Simulation summary

Within LDA (VWN), CoPdAg2In in P3m1 is found to have a total magnetic moment per atom of 0.36 μ_B/atom.

Fe2Ni2Tl in R-3m was studied in HSE12s, where its total magnetic moment per atom equals 1.64 μ_B/atom.

Within LDA, Ir3CoW2 in R-3m (on the lattice of Nb2CoIr3) is found to have a total magnetic moment per atom of 0.20 μ_B/atom.

MoSrF6 in C2/m was studied in OFR2, where its total magnetic moment per atom equals 0.25 μ_B/atom.

Within LDA, Cu2IrPt in Fm-3m (on the lattice of PtAgCu2) is found to have a total magnetic moment per atom of 0.00 μ_B/atom.

Within SCAN+rVV10, Co2BaSb2 in Fmmm is found to have a total magnetic moment per atom of 0.38 μ_B/atom.

Within LDA+U, cerium oxyselenide (Ce2O2Se) in P-3m1 (on the lattice of Ce2O2S) is found to have a total magnetic moment per atom of 0.40 μ_B/atom.

Mn4Pd3Pt in I4/mmm (-3.6% uniaxial strain along [100], other dimensions held) was studied in HSE06, where its total magnetic moment per atom equals 0.00 μ_B/atom.

FeSc5Po6 in P-31m was studied in PBEsol+SOC (remark: not the ground state), where its total magnetic moment per atom equals 0.25 μ_B/atom.

Within GGA-PBEsol, FeBaO3 in Pm-3m (-2.25% biaxial strain in the (001) plane, other dimensions held) is found to have a total magnetic moment per atom of 0.69 μ_B/atom. Experiment gives unstrained FeBaO3 (cubic perovskite, Pm-3m) a saturation moment per atom of 0.7 μB (powder, in a saturating field, magnetisation).

Within optB86b-vdW, NiAs-type chromium monotelluride in P63/mmc is found to have a total magnetic moment per atom of 1.82 μ_B/atom. As measured, it has a saturation moment per atom of 1.15 μB (NiAs type).

Within LDA, VTiS4 in P2/m is found to have a total magnetic moment per atom of 0.00 μ_B/atom.